DFT results

Crystal	Symmetry	Theory	Result	experiment
ZnGaBS4	No. 82	HSEsol	calculated direct gap Eg^dir 3.10 eV; ρ 3.71 g/cc	-
C2N2SF2	No. 11	r2SCAN+D4	enthalpy of formation -0.41 eV per atom	-
Al7CrO10(OH)4	No. 1	r2SCAN+U	largest atomic magnetic moment 2.39 Bohr magnetons	-
Hf2Br6Cl	No. 12	r2SCAN+rVV10	calculated Eg 0.49 eV	-
Cr2SbPSe6	No. 31	DFT (PBE)	enthalpy of formation -0.33 eV per atom	-
KCuHfS3	No. 63	r2SCAN+rVV10	calculated Eg 0.95 eV	optical gap 1.7 eV (roughly, at an unstated temperature, by diffuse reflectance, on a powder)
LiBa2SrN	No. 63	r2SCAN+rVV10	enthalpy of formation -0.40 eV per atom	-
Zr2PtCu	No. 225	r2SCAN meta-GGA	volume per atom 18.0 A^3/atom	-